First-principles data

BaScB2O6 (No. 148) | OFR2 | theoretical band gap 0.00 eV
C10H24P2O4 (C2/m) | r2SCAN+D3(BJ) (remark: doubtful) | directionally averaged hole effective mass (harmonic mean) 2.607 mₑ
C4H12P10S8 (No. 2), P = 2 GPa | PBEsol+D3(BJ) | theoretical minimum direct band gap 0.620 eV
Li10SiP2Se12 (No. 105), -1% uniaxial strain parallel to [100] | DFT-PBEsol | volume 21.5 Å^3/atom
FeSi-type chromium monosilicide | PBEsol+DMFT | maximum dynamically screened moment of a d shell in the paramagnetic state 0.591 μB | instantaneous d-shell moment (maximum over sites) 2.021 μB | quasiparticle mass enhancement 1/Z 1.585
cesium tetrathioarsenate (No. 217) | AM05 | directionally averaged hole effective mass (harmonic mean) 2.620 mₑ
K4NaLiB2P4 (No. 8) | DFT-PBEsol | E_f -0.38 eV atom⁻¹
MgGa6Al (P4/mmm), at 10 GPa | DFT (LDA) | volume 15.2 Å^3/atom
C3H6N6O5 (P21/c), at 3 GPa | PBEsol+D3(BJ) | theoretical band gap 1.88 eV
β-krypton difluoride | HSE06+D3(BJ) (remark: doubtful: it includes the strain energy of another functional's geometry) | E_f 0.02 eV atom⁻¹; vs measured: KrF2 (solid): formation enthalpy 18.8 kJ/mol (298 K)
BaMoWO6 (No. 162) | hybrid DFT (HSE06) (remark: doubtful: a missing or small moment may come from starting with too little spin, or none) | total magnetic moment per atom 0.14 μ_B/atom
Sc2In3Al2N7 (No. 107) | DFT (LDA) (remark: doubtful: the gap is so narrow that the bands may be crossed or inverted) | theoretical minimum direct band gap 0.411 eV
Sr3MoO6 (No. 12), -0.75% uniaxial strain parallel to [010] | GW (G0W0@r2SCAN) | theoretical minimum direct band gap 4.158 eV
MnCoSn2 (No. 191), spin-parallel state | DFT-PBEsol | a-axis lattice constant 5.269 angstrom | c-axis lattice parameter 8.553 angstrom | crystallographic density D_x 8.512 g/cc | average nearest-neighbor distance 2.599 angstrom
PbZn3Se2Te2 (Pmm2) | PET-OMat-S+D3(BJ) (machine-learned potential) | E_f -0.39 eV atom⁻¹
antimony arsenide (No. 15) | r2SCAN+rVV10 | theoretical band gap 0.00 eV; vs measured: SbAs (R3m): band gap 0 eV (metallic, no gap)
HfRu4Zn2Ge (No. 123) | DFT (r2SCAN) | K_0 214 GPa
Ca6VSO7 (F-43m) | DFT-PBEsol | E_f -2.66 eV atom⁻¹
Ti2Nb2C3 (R-3m) | DFT-PBEsol | mean density of states in a window of roughly ±0.2 eV centred on E_F 0.611 states/eV per atom | VRH shear modulus G 96.09 GPa | modulus of elasticity (Hill average) 250.6 GPa | elastic modulus C11 436.7 GPa | elastic modulus C12 109.7 GPa | elastic modulus C13 124.9 GPa
HfZrVTe6 (No. 8), spins antiparallel between neighbouring (010) planes | rVV10 (remark: doubtful) | ΔE with respect to the FM-initialized state 5.56 meV per V atom
BaLaC (No. 129) | MS-B86bl | mean density of states in a window of roughly ±0.2 eV centred on E_F 0.829 states/eV per atom
AgAu2In (No. 36) | hybrid DFT (HSE06) | frequency of the lowest Γ-point optical mode (negative values denote imaginary frequencies) 15.45 cm-1
uranyl chloride (No. 166) | rVV10 | volume 19.8 Å^3/atom; vs measured: UO2Cl2 (Pnma): volume 20.99 Å³/atom (diffraction)
zinc oxide | DFT (LDA) | theoretical band gap 0.74 eV; vs measured: band gap 3.2 eV (300 K)